First-principles data

crystal; symmetry; experiment; method; bulk modulus K [GPa]
O₅Ti₂Tl₂; #12; -; r2SCAN+U+rVV10; 75
AlCo₅NiW; #123; -; DFT-r2SCAN; 203
mullite-type Bi₂Ga₄O₉; -; bulk modulus 102 GPa (synchrotron powder XRD in diamond anvil cell); DFT-r2SCAN; 104
HfZr3C4; R-3m; -; DFT-r2SCAN; 234
MgNi₂O₃; #160; -; r2SCAN+U; 195
InN; P63mc; InN (wurtzite, P63mc): bulk modulus 140 GPa (300 K, adiabatic, derived from measured elastic constants); r2SCAN+rVV10; 144
Cu₃Sb; #194; -; r2SCAN+rVV10; 117
IO₃ThY; #164; -; DFT-r2SCAN; 41
O₁₉Ti₁₀; #12; -; DFT-PBEsol; 182
Ni₂P₅Si; #12; -; DFT-r2SCAN; 132
GeTeTh; #139; -; DFT-r2SCAN; 78
C₃Mo₃V; #221; -; DFT-r2SCAN; 323